Calculated properties

DFT (PBEsol) gives Cu5Al in P-62m a V/N of 11.8 Å³ per atom. hybrid DFT (HSE06) gives CdHgC2N4 in R-3m (SL with (m, n) = (2, 2)) a V/N of 13.7 Å³ per atom. PET-OMAD-S (machine-learned potential) gives ZrHfO4 in I41/a a V/N of 11.0 Å³ per atom. EAM (force field) gives Pd3Pt3Cu4 in P2/c (SL with (m, n) = (2, 2)) a V/N of 13.7 Å³ per atom. SOGGA predicts that Na4SiGeO6 in Cm (SL with (m, n) = (1, 1)) has a V/N of 13.4 Å³ per atom. MACE-MPA-0 (machine-learned potential) gives LaScAl2O6 in P4/mmm (SL with (m, n) = (2, 2)) a V/N of 10.4 Å³ per atom. DFT (PBEsol) gives Y2SnGe in Amm2 (SL with (m, n) = (3, 3)) a V/N of 24.3 Å³ per atom. DFT (PBEsol) predicts that AmOCl in P4/nmm has a V/N of 17.2 Å³ per atom. In the lab, it shows a volume of 18.08 Å³/atom (diffraction). SevenNet-l3i5 (machine-learned potential) predicts that FeIr4ZnGa2 in P4/mmm (remark: doubtful: it relaxed to a cell whose proportions differ from the given one's by over 8%) has a V/N of 14.0 Å³ per atom. DFT (r2SCAN) predicts that VCoNiSi3 in R3m has a V/N of 13.0 Å³ per atom. hybrid DFT (HSE06) gives KNaCu2Te2 in P-3m1 a V/N of 26.6 Å³ per atom. EAM (force field) gives Ti2W2Co2CuAg in Pm (SL with (m, n) = (2, 2)) (remark: doubtful: it relaxed to a cell whose proportions differ from the given one's by over 8%) a V/N of 15.1 Å³ per atom. PET-MAD-S 1.6 (machine-learned potential) predicts that Sr2AgHgBi2 in P3m1 (SL with (m, n) = (1, 1)) has a V/N of 31.2 Å³ per atom. DFT (PBEsol) gives YGe3 in Cmcm a V/N of 20.0 Å³ per atom. DFT (PBEsol) gives LaAmI6 in P-3 (SL with (m, n) = (2, 2)) a V/N of 37.1 Å³ per atom. EAM (force field) predicts that MoW in P4/nmm (SL with (m, n) = (2, 2)) has a V/N of 15.8 Å³ per atom.